formula & space group & system & experiment & theory & remark & result \\
\hline
AlAg12Mg3 & P4/mmm, no. 123 & - & - & BLYP & - & N(E) within ~0.4 eV of EF 0.292 states/eV per atom \\
InTlIr4U4 & P4/m, no. 83 & - & - & GGA-PBEsol & - & volume per atom 20.1 Å^3/atom \\
Ti2SbS & R3m & neutral O interstitial, 52-atom cell & - & r²SCAN & - & N(E) within ~0.4 eV of EF 0.664 states/eV per atom \\
epsilon-indium monoselenide & - & Nb atom occupying a Se lattice site (site 2 of 2), 1-in-16 replacement & - & r2SCAN+rVV10 & doubtful: the moment doesn't fit the electron count, so bands are partly filled on this k-mesh & net spin magnetic moment per cell 0.778 μ_B; largest single-site spin moment (m_max) 0.734 μ_B \\
Sr2SiS4 & Ama2 & neutral S vacancy (5-fold site), 28-atom cell & undoped Sr2SiS4 (monoclinic P21/m): band gap = 4.35 eV (powder, diffuse reflectance) & LDA & - & calculated widest band gap in the vicinity of the Fermi level 2.019 eV; calculated energy of the lowest unoccupied state relative to the highest occupied state 2.019 eV \\
GaRu2W & P4/mmm, no. 123 & (110) surface plane, film thickness 6.3 Å & - & LDA & doubtful: it includes the strain energy of another functional's geometry & surface energy 2.63 J m⁻² \\
Ga3Co4Hf2 & C2/m, no. 12 & (010) surface plane, film thickness 6.4 Å & - & GGA-PBEsol & doubtful & largest single-site spin moment (m_max) 0.222 μ_B \\
Al3Ga2InSb2P4 & P1, no. 1 & - & - & vdW-DF2 & doubtful: it includes the strain energy of another functional's geometry & enthalpy of formation -0.37 eV/atom \\
Ca4ZnAl & P4/mmm & neutral Zn vacancy, 24-atom cell, from the pure elements & - & GGA-PBEsol & - & defect formation enthalpy ΔHf 1.02 eV \\
Al12Mo & Im-3, no. 204 & neutral Al interstitial, 52-atom cell, Mo-rich growth conditions & - & r²SCAN & doubtful & defect formation enthalpy ΔHf 2.07 eV \\
Zn2BeSe2Te & P3m1, no. 156 & - & - & HSE & - & calculated widest band gap in the vicinity of the Fermi level 2.370 eV; calculated energy of the lowest unoccupied state relative to the highest occupied state 2.370 eV \\
Rh3HfB & Pm-3m, no. 221 & neutral B monovacancy, supercell of 35 atoms & - & r2SCAN+rVV10 & doubtful & net spin magnetic moment per cell 1.025 μ_B \\
Al3Ga3S6Te2Se & Cm & - & - & r²SCAN & - & enthalpy of formation -0.85 eV/atom \\
Au6Ba2Ge3 & P31m, no. 157 & neutral Ge antisite on the Au site (4-fold site), supercell of 33 atoms & - & r²SCAN & - & average outward displacement of the defect's nearest neighbors -0.093 Å; max. displacement of host atoms 0.226 Å \\
γ-TiAl & P4/mmm & Hg substituting for Al, 1 in 16 & - & GGA-PBEsol & - & N(E) within ~0.4 eV of EF 0.886 states/eV per atom \\
scandium monogermanide & Pnma, no. 62 & Pb atom occupying a Ge lattice site, doped with 6.25% lead & - & r²SCAN & - & cell parameter a 7.523 Å; cell parameter along the b axis 3.781 Å; c-axis length 5.462 Å; mean dopant-site bond length (CN = 9) 2.926 Å; volume change per atom 2.019 % \\